DFT results

PET-OMat-S (machine-learned potential) predicts that B2 RhAl (Pm-3m) has a volume of 13.5 Å³/atom.

DFT-PBEsol gives KYS$_{2}$ (#166) a volume of 25.0 Å³/atom. In experiments on KYS2 (R-3m), the volume is 25.54 Å³/atom (293 K, diffraction).

DFT-PBEsol predicts that Al$_{3}$PSb$_{2}$ (#119) (at 1.5 GPa) has a volume of 25.5 Å³/atom.

vdW-DF2 gives ordered PbGe$_{0.75}$Sn$_{0.25}$ (#156) a volume of 39.1 Å³/atom.

hybrid DFT (HSE06) gives NiSe (Fm-3m) a volume of 15.0 Å³/atom. In the lab, NiSe (P63/mmc) shows a volume of 15.55 Å³/atom (diffraction).

hybrid DFT (HSE06) predicts that Zr2PdAu (Fm-3m) has a volume of 19.3 Å³/atom.

hybrid DFT (HSE06) gives Pt$_{10}$CuNi (#44) (remark: doubtful) a volume of 14.9 Å³/atom.

r2SCAN+rVV10 predicts that W$_{2}$MoS$_{6}$ (#8) has a volume of 18.1 Å³/atom.

PET-OMat-S (machine-learned potential) predicts that Rh$_{10}$SnPb (#12) has a volume of 15.3 Å³/atom.

vdW-DF-C09 predicts that AgInSTe (#9) has a volume of 28.6 Å³/atom.

DFT (r2SCAN) gives SrPdMnSi$_{2}$ (#22) (remark: doubtful) a volume of 18.7 Å³/atom.

DFT-PBEsol gives Li$_{2}$Ca$_{2}$AsP (#115) a volume of 23.0 Å³/atom.

PET-OMat-S (machine-learned potential) predicts that La$_{2}$Pt$_{2}$SbP (#156) has a volume of 23.6 Å³/atom.

r2SCAN+SOC gives PdAu$_{3}$ (#139) a volume of 16.7 Å³/atom.

r2SCAN+SOC predicts that Mg$_{2}$La$_{2}$Ag$_{3}$AuIn$_{2}$ (#5) has a volume of 23.7 Å³/atom.

DFT (LDA) gives Ga$_{3}$As$_{2}$Sb (#156) a volume of 24.1 Å³/atom.

Tersoff (force field) gives Ge5Si (I-4m2) a volume of 22.2 Å³/atom.

r2SCAN-L gives Sc$_{2}$ZrGaC (#123) a volume of 17.8 Å³/atom.

DFT-PBEsol predicts that Ga2SeTe2 (Cc) has a volume of 29.0 Å³/atom.

DFT-PBEsol gives VTa4 (R-3m) a volume of 16.8 Å³/atom.

DFT (r2SCAN) gives Ta$_{2}$Ru$_{3}$In (#123) a volume of 16.0 Å³/atom.

DFT (LDA) predicts that Cd$_{2}$Ni$_{3}$Si (#166) has a volume of 13.0 Å³/atom.

DFT-PBEsol gives Rb2SeI6 (Fm-3m) a volume of 39.6 Å³/atom.

DFT-PBEsol gives NaLiCdO$_{2}$ (#156) a volume of 12.4 Å³/atom.